Simulation summary

Experimentally, Pt3Sc (Pm-3m) has a volume of 15.50 Å³/atom (diffraction). With HSE06+D3, we obtain for L12 Pt3Sc an atomic volume of 14.9 Å^3/atom.

Experimentally, Fe2Ta (P63/mmc) has a formation enthalpy of -13.8 kcal/mol (298 K). With r2SCAN+D3, we obtain for C14 Laves phase Fe2Ta a ΔHf of -0.09 eV/atom.

Calculations on Sc5Sn3 (P63/mcm) with BLYP yield a net magnetic moment μ of 0.00 Bohr magnetons per atom.

Experimentally, ZnMoO4 (P-1) has an optical gap of 3.96 eV (roughly, as the cut-off of a 2 mm thickness, at an unstated temperature, by optical transmission, on a single crystal). With HSE06, we obtain for ZnMoO4 (P-1) a theoretical bandgap of 5.32 eV.